Cu2CdTiS4 (space group I-42m) (-1.5% uniaxial strain along [100], other dimensions held) was studied in r2SCAN50, where its calculated minimum direct band gap equals 4.827 eV. Cs4Na2Li2TeSe3 (space group Fmm2) was studied in B3LYP, where its calculated minimum direct band gap equals 3.310 eV. Within WC, α-TeO2 (space group P41212) is found to have a calculated minimum direct band gap of 2.901 eV. When TeO2 (P41212) is measured, the smallest direct gap is 3.79 eV (alpha-TeO2 (paratellurite), powder, diffuse reflectance spectroscopy). Within HSE, CdZn2S2Se (space group C222) (+1.5% biaxial strain in the (001) plane, other dimensions held) is found to have a calculated minimum direct band gap of 1.680 eV, a strain energy Es of 4.362 meV/atom and a mean in-plane stress (negative in compression) of 2.208 GPa. TlGaSSe (space group P6_3mc) was studied in SCAN+rVV10, where its calculated minimum direct band gap equals 0.339 eV. SrCd2P2 (space group P-3m1) (on the lattice of CaCd2P2) was studied in r2SCAN-L, where its calculated minimum direct band gap equals 1.312 eV. As measured, SrCd2P2 (P-3m1) has a band gap of 1.29 eV (a direct gap, at 298 K, by photoluminescence, on a powder). MgAs2 (space group I4_122) was studied in B1WC, where its calculated minimum direct band gap equals 1.528 eV. Within WC, SrMgSe4 (space group I222) is found to have a calculated minimum direct band gap of 1.637 eV. CsRbTe2 (space group Pmc21) (+1% biaxial strain in the (001) plane) was studied in GLLB-SC, where its calculated minimum direct band gap equals 2.249 eV. Within PBEsol0, CdHgSTe (space group Pmm2) (+0.8% biaxial strain in the (001) plane) is found to have a calculated minimum direct band gap of 1.087 eV. Within DFT-LDA, Sn2PbGeSe2Te2 (space group Pm) (-1.6% biaxial strain in the (001) plane) (remark: doubtful: the gap is so narrow that the bands may be crossed or inverted) is found to have a calculated minimum direct band gap of 0.447 eV. Within HISS, SrPbTe2 (space group R-3m) is found to have a calculated minimum direct band gap of 2.339 eV.